First-principles data

Calculations on wurtzite CdSe (P63mc) (at 1 GPa) with DFT-PBEsol (remark: without LO-TO splitting) yield a maximum zone-center phonon frequency (no LO-TO splitting) of 191 1/cm.
With optB88-vdW, we obtain for D022 niobium trialuminide (I4/mmm, No. 139) ([110] axis strained by +2%, remaining dimensions unchanged) a calculated bandgap of 0.0 eV. Measurements on unstrained NbAl3 (tI8 (Al3Ti type), I4/mmm) find a band gap of 0 eV (a metal, no gap).
With DFT (r2SCAN), we obtain for hexagonal diamond silicon (P63/mmc, No. 194) (ε_[11-20] = +1%, uniaxial) a cell volume per atom of 20 Å³/atom. As measured, unstrained Si (Fd-3m) has a volume of 20.02 Å³/atom (diffraction).
With DFT (r2SCAN), we obtain for w-aluminum nitride a cell volume per atom of 10 Å³/atom. Experiment gives it a volume of 10.43 Å³/atom (diffraction).